## Ga3AlPAs3 in Pmm2, #25, -0.75% uniaxial strain parallel to [010]
PBEsol+D3 results
average volume per atom: 22 Å3/atom

## HfTiGe2 in P2/m
r2SCAN results
average volume per atom: 17 Å3/atom

## intermetallic ScAgZnSn in Pmmm, #47
PBEsol results
average volume per atom: 19 Å3/atom

## Ta4FeCo in I422
HSE06 results
average volume per atom: 15 Å3/atom

## Cd2SSe in I41/amd, #141, pressurized to 2 GPa
vdW-DF2 results
average volume per atom: 24 Å3/atom

## chalcopyrite CuBSe2
r2SCAN+D3(BJ)-ATM results
average volume per atom: 17 Å3/atom

## intermetallic Ta2MoPd in Fm-3m, #225
OFR2 results
average volume per atom: 16 Å3/atom

## Tl3GaO4Cl4 in Fmm2, #42
rVV10 results
average volume per atom: 20 Å3/atom

## Sn2PtS4Se2 in P3m1, #156
HSE06+D3(BJ) results
average volume per atom: 21 Å3/atom

## yttrium ruthenium germanide YRu2Ge2 in I4/mmm, #139
LAK results
average volume per atom: 18 Å3/atom
experiment: volume 17.56 Å³/atom (diffraction)

## Cu4SiGeS6 in Cm, #8
PET-OMat-S (machine-learned potential) results
average volume per atom: 18 Å3/atom

## mercury zinc telluride HgZnTe2 in I-42d, #122, pressurized to 3 GPa
LDA results
average volume per atom: 29 Å3/atom